Computed values

With DFT-r2SCAN, we obtain for Ba6Mo3O14 (P3) a volume of 18.0 Å³/atom.
With DFT-PBEsol, we obtain for Co6Mn5Si (#71) (+1.5% equibiaxial strain in (001)) a volume of 11.2 Å³/atom.
With DFT-r2SCAN, we obtain for GaLa2NiO6 (#12) (ferromagnetic configuration) a volume of 11.6 Å³/atom.
With MACE-MPA-0 (machine-learned potential), we obtain for Ag8In5Ni (#38) a volume of 19.2 Å³/atom.
Calculations on As3Ga4In3N4 (#160) with DFT-PBEsol yield a volume of 17.7 Å³/atom.
Calculations on BiGeNaTe3 (#156) with DFT-r2SCAN yield a volume of 31.0 Å³/atom.
Calculations on S2Sc3Te (#164) (-0.75% equibiaxial strain in (0001)) with rev-vdW-DF2 yield a volume of 22.0 Å³/atom.
Calculations on Cr2TeO6 (P42/mnm) (no spin) with DFT-PBEsol yield a volume of 10.4 Å³/atom. As measured, Cr2TeO6 (P42/mnm) has a volume of 10.35 Å³/atom (diffraction).
Calculations on Cu2PdSn4 (#12) with DFT-r2SCAN yield a volume of 20.0 Å³/atom.
With DFT-PBEsol, we obtain for Be3HgS3Te (#156) a volume of 18.7 Å³/atom.
Calculations on C4N5Se3 (#2) (under 4.5 GPa) with r2SCAN+D4 yield a volume of 12.5 Å³/atom.
Calculations on Pb4SSe2Te (I-4m2) with PET-MAD-S 1.6 (machine-learned potential) yield a volume of 30.4 Å³/atom.
Calculations on CLiTi2 (#166) with DFT-PBEsol yield a volume of 14.9 Å³/atom.
With GFN1-xTB (tight binding), we obtain for MoS8WZr2 (#156) (remark: doubtful: it relaxed to a cell whose proportions differ from the given one's by over 8%) a volume of 19.2 Å³/atom.
Calculations on BiInSe2Te (#166) with PET-OMat-S+D3(BJ) (machine-learned potential) yield a volume of 28.2 Å³/atom.
Calculations on Bi2O6W (#41) with DFT-r2SCAN yield a volume of 14.0 Å³/atom. In experiments on Bi2O6W (Pca21), the volume is 13.53 Å³/atom (296 K, diffraction).